First-principles data

crystal & space group & case & measured & theory & result \\
\hline
HfCu2 & P6/mmm & +0.75% biaxial strain in the (0001) plane & - & r²SCAN & a 4.256 Å; cell length c 2.852 Å; mass per unit volume 11.34 g/cm3; mean nearest-neighbour distance 2.585 Å; shortest bond length from Cu to its first coordination sphere 2.457 Å; maximum first-shell Cu–neighbour separation r$_{max}$ 2.457 Å \\
InSbGeTe$_4$ & R3m & (0001) plane strained biaxially by -2% & unstrained InSbGeTe4 (trigonal): density = 6.4722 g/cm³ (X-ray density from lattice parameters) & r2SCAN+rVV10 & a 4.168 Å; cell length c 41.50 Å; mass per unit volume 6.540 g/cm3; mean nearest-neighbour distance 2.924 Å; shortest bond length from Sb to its first coordination sphere 2.963 Å; maximum first-shell Sb–neighbour separation r$_{max}$ 3.186 Å \\
W$_3$Al & Pm-3n & - & - & r²SCAN & a 4.977 Å; mass per unit volume 15.59 g/cm3; mean nearest-neighbour distance 2.562 Å \\
Ti$_3$Mo$_2$Zn & Cmmm & - & - & r²SCAN & a 4.446 Å; lattice constant b 12.97 Å; cell length c 3.239 Å; mass per unit volume 7.126 g/cm3; mean nearest-neighbour distance 2.674 Å \\
Al$_3$As$_2$Sb & P3m1 & - & - & GGA-PBEsol & a 4.124 Å; cell length c 10.12 Å; mass per unit volume 3.925 g/cm3; mean nearest-neighbour distance 2.489 Å \\
Sn$_3$Ge$_8$Pb & P3m1 & (11-20) plane strained biaxially by -1.5% & - & r²SCAN & a 4.198 Å; cell length c 20.72 Å; mass per unit volume 5.942 g/cm3; mean nearest-neighbour distance 2.543 Å; shortest bond length from Sn to its first coordination sphere 2.594 Å; maximum first-shell Sn–neighbour separation r$_{max}$ 2.644 Å \\
Ba$_3$SrNb$_2$O$_9$ & P-3m1 & - & - & r²SCAN & a 5.958 Å; cell length c 7.644 Å; mass per unit volume 5.860 g/cm3; mean nearest-neighbour distance 2.173 Å; shortest bond length from Nb to its first coordination sphere 1.894 Å; maximum first-shell Nb–neighbour separation r$_{max}$ 1.894 Å \\
aluminum niobate & I-4m2 & - & - & HSE06 & a 3.792 Å; cell length c 9.458 Å; mass per unit volume 4.492 g/cm3; mean nearest-neighbour distance 1.925 Å \\
Heusler MnCo2Si & Fm-3m & - & a = 5.65 Å (L2_1 Heusler) & r²SCAN & a 5.584 Å; mass per unit volume 7.663 g/cm3; mean nearest-neighbour distance 2.418 Å; shortest bond length from Co to its first coordination sphere 2.418 Å; maximum first-shell Co–neighbour separation r$_{max}$ 2.418 Å \\
anatase titanium dioxide & - & - & a = 3.784, c = 9.515 Å (anatase), density = 3.79 g/cm³ (anatase, single crystal) & HSE06 & a 3.760 Å; cell length c 9.588 Å; mass per unit volume 3.913 g/cm3; mean nearest-neighbour distance 1.926 Å; average distance between Ti and its 6 nearest neighbours 1.943 Å \\
Au1 Cr1 S2 & R-3m, No. 166 & -1% biaxial strain parallel to (10-10) & unstrained Au1 Cr1 S2 (R-3m): a = 3.502, c = 21.531 Å (powder X-ray diffraction) & HSE06 & a 3.574 Å; cell length c 21.07 Å; mass per unit volume 6.760 g/cm3; mean nearest-neighbour distance 2.310 Å; shortest bond length from Cr to its first coordination sphere 2.389 Å; maximum first-shell Cr–neighbour separation r$_{max}$ 2.399 Å \\
LaAg$_2$Al$_2$ & I4/mmm & pressurized to 6 GPa & - & r²SCAN & a 4.427 Å; cell length c 10.29 Å; mass per unit volume 6.730 g/cm3; mean nearest-neighbour distance 2.706 Å; shortest bond length from Al to its first coordination sphere 2.502 Å; maximum first-shell Al–neighbour separation r$_{max}$ 2.578 Å \\
LaCu$_2$InO$_4$ & P-3m1 & - & - & HSE06 & a 3.597 Å; cell length c 11.44 Å; mass per unit volume 5.763 g/cm3; mean nearest-neighbour distance 1.944 Å \\
Pt$_6$SnPb$_5$ & R32 & (0001) plane strained biaxially by -0.75% & - & r²SCAN & a 7.375 Å; cell length c 16.62 Å; mass per unit volume 14.80 g/cm3; mean nearest-neighbour distance 2.766 Å; shortest bond length from Pb to its first coordination sphere 2.776 Å; maximum first-shell Pb–neighbour separation r$_{max}$ 2.896 Å \\
ordered Rb$_{0.5}$Li$_{0.5}$Br & Immm & - & - & r²SCAN & a 4.303 Å; lattice constant b 7.526 Å; cell length c 15.58 Å; mass per unit volume 3.320 g/cm3; mean nearest-neighbour distance 2.756 Å; shortest bond length from Br to its first coordination sphere 2.503 Å \\
PbBrI & P2$_1$/m & (100) plane strained biaxially by -2% & - & r2SCAN+rVV10 & a 7.487 Å; lattice constant b 4.394 Å; cell length c 7.597 Å; mass per unit volume 5.913 g/cm3; mean nearest-neighbour distance 3.090 Å; shortest bond length from Pb to its first coordination sphere 3.037 Å \\
InAuCu$_2$Sn$_8$ & I4/mmm & - & - & r²SCAN & a 6.568 Å; cell length c 13.90 Å; mass per unit volume 7.688 g/cm3; mean nearest-neighbour distance 2.844 Å \\
Y$_2$ZrP$_3$ & I4/mmm & (001) plane strained biaxially by +0.5% & - & r²SCAN & a 3.940 Å; cell length c 16.55 Å; mass per unit volume 4.681 g/cm3; mean nearest-neighbour distance 2.714 Å; shortest bond length from Zr to its first coordination sphere 2.674 Å; maximum first-shell Zr–neighbour separation r$_{max}$ 2.786 Å \\
hexagonal Pd2Ge & P-62m & - & a = 6.673, c = 3.386 Å (Fe2P type), density = 10.69 g/cm³ (Fe2P type, X-ray density) & r²SCAN & a 6.682 Å; cell length c 3.500 Å; mass per unit volume 10.51 g/cm3; mean nearest-neighbour distance 2.530 Å \\
magnesium boron nitride & P4/mmm & initial space group P4/mmm & Mg3BN3 (tetragonal, high-pressure phase): density = 2.75 g/cm³ & r²SCAN & a 3.085 Å; cell length c 7.841 Å; mass per unit volume 2.798 g/cm3; mean nearest-neighbour distance 1.751 Å; minimum distance from Mg to any other atom 2.017 Å \\
Sr2NbO4 & I4/mmm & +1% uniaxial strain along [110] & - & r²SCAN & a 4.022 Å; cell length c 12.66 Å; mass per unit volume 5.386 g/cm3; mean nearest-neighbour distance 2.143 Å; shortest bond length from Sr to its first coordination sphere 2.417 Å; maximum first-shell Sr–neighbour separation r$_{max}$ 2.417 Å \\
LaIrH$_6$ & R-3m & (11-20) plane strained biaxially by -2.4% & - & r²SCAN & a 4.607 Å; cell length c 11.63 Å; mass per unit volume 7.711 g/cm3; mean nearest-neighbour distance 1.761 Å; shortest bond length from H to its first coordination sphere 1.651 Å; maximum first-shell H–neighbour separation r$_{max}$ 1.651 Å \\
otavite (CdCO3) & R-3c & - & a = 4.92, c = 16.296 Å (X-ray powder diffraction), density = 5.03 g/cm³ (otavite, calculated from X-ray cell) & r²SCAN & a 4.964 Å; cell length c 16.28 Å; mass per unit volume 4.944 g/cm3; mean nearest-neighbour distance 1.494 Å; shortest bond length from Cd to its first coordination sphere 2.305 Å; maximum first-shell Cd–neighbour separation r$_{max}$ 2.305 Å \\
Ca2Pt3Cu & R-3m & - & - & r²SCAN & a 5.476 Å; cell length c 12.49 Å; mass per unit volume 11.20 g/cm3; mean nearest-neighbour distance 2.755 Å \\
HfW$_3$Se$_7$Te & P3m1 & - & - & r2SCAN+D3(BJ) & a 3.415 Å; cell length c 26.27 Å; mass per unit volume 8.829 g/cm3; mean nearest-neighbour distance 2.581 Å \\
SbPO$_2$F$_6$ & P-1 & - & - & r2SCAN+D3(BJ) & a 5.463 Å; lattice constant b 7.216 Å; cell length c 7.281 Å; mass per unit volume 3.563 g/cm3; mean nearest-neighbour distance 1.687 Å \\
α-germanium telluride & - & - & a = 4.162, c = 10.672 Å (polycrystal, 295 K, XRD), density = 6.2 g/cm³ (approximate) & r²SCAN & a 4.187 Å; cell length c 11.01 Å; mass per unit volume 5.965 g/cm3; mean nearest-neighbour distance 2.816 Å; shortest bond length from Ge to its first coordination sphere 2.816 Å; maximum first-shell Ge–neighbour separation r$_{max}$ 3.287 Å \\
In$_2$Al$_5$As$_4$Bi$_3$ & R3m & - & - & r²SCAN & a 4.297 Å; cell length c 74.18 Å; mass per unit volume 5.422 g/cm3; mean nearest-neighbour distance 2.566 Å; shortest bond length from Al to its first coordination sphere 2.462 Å; maximum first-shell Al–neighbour separation r$_{max}$ 2.731 Å \\
ordered AlP$_{0.5}$As$_{0.5}$ & P-4m2 & (110) plane strained biaxially by -3% & - & r²SCAN & a 3.939 Å; cell length c 10.81 Å; mass per unit volume 3.171 g/cm3; mean nearest-neighbour distance 2.382 Å; shortest bond length from Al to its first coordination sphere 2.361 Å; maximum first-shell Al–neighbour separation r$_{max}$ 2.416 Å \\
TiNbGaC & P-3m1 & - & - & r²SCAN & a 3.099 Å; cell length c 13.51 Å; mass per unit volume 6.575 g/cm3; mean nearest-neighbour distance 2.312 Å \\
BeZn$_4$Se$_2$Te$_3$ & Cm & pressurized to 2 GPa & - & r²SCAN & a 21.22 Å; lattice constant b 4.089 Å; cell length c 5.772 Å; mass per unit volume 5.589 g/cm3; mean nearest-neighbour distance 2.427 Å; shortest bond length from Te to its first coordination sphere 2.436 Å \\
HgZn5S3Se3 & P3m1 & - & - & HSE06 & a 3.988 Å; cell length c 19.61 Å; mass per unit volume 5.290 g/cm3; mean nearest-neighbour distance 2.416 Å \\